According to r2SCAN+U, Cs2Cu3AuF11 (space group P1) has a net magnetic moment μ of 0.06 μB per atom.

According to r2SCAN+DMFT at 600 K with a fixed double counting, paramagnetic, MnGa4 (space group Im-3m) has a DMFT-calculated electronic gap of the paramagnet of 0.0 eV, a maximum instantaneous local moment along a single axis (DMFT) of 1.99 μB and a maximum persistent local moment μ_loc (one Cartesian component, paramagnetic DMFT) of 0.62 μB. As measured, it has a band gap of 0 eV (a metal, no gap).

According to r2SCAN, B2 FeCo has a ΔEf of -0.22 eV atom⁻¹.

At the r2SCAN level, the (100) surface plane of orthorhombic C4 Ta1 Tc4 Zr3 (space group Pma2, orthorhombic) shows a surface energy per unit area of 1.86 J m-2.

At the r2SCAN level, ScIr2 (space group P63/mmc) shows an average volume per atom of 16.5 Å³/atom. When ScIr2 (Fd-3m) is measured, the volume is 16.53 Å³/atom (diffraction).

At the r2SCAN+rVV10 level, triclinic As2 S3 Sc4 (space group P-1, triclinic) shows a net magnetic moment μ of 0.00 μB per atom.

According to r2SCAN, tetragonal Al3 Ir1 Mo1 (space group I4mm, tetragonal) (remark: the magnetic order is undecided) has a largest local moment of 1.05 μB, a μ0M of 0.24 T, an abs((N_↑ − N_↓)/(N_↑ + N_↓)) at EF of 37 % and an energy by which FM order is favored over the best competing order of 1 meV per magnetic atom.

At the r2SCAN level, orthorhombic I2 O1 Si1 (space group Pna21, orthorhombic) shows a ΔEf of -1.35 eV atom⁻¹.

According to r2SCAN+U, SrFe2O5 (space group Pm) has a crystal density of 4.77 g/cm^3, a ΔE vs. competing phases of 172 meV per atom and a total DOS at the Fermi energy of 0.19 per eV per atom.

At the r2SCAN level, orthorhombic ordered K0.75Li0.25Ge (space group Pnma, orthorhombic) shows a calculated bandgap energy of 1.43 eV.

At the r2SCAN level, monoclinic C3 In5 (space group C2, monoclinic) shows a net magnetic moment μ of 0.00 μB per atom.

At the r2SCAN level, the (110) surface plane of monoclinic Be1 O6 Sc2 Si1 (space group P21/c, monoclinic) shows a VBM depth below vacuum of 6.52 eV.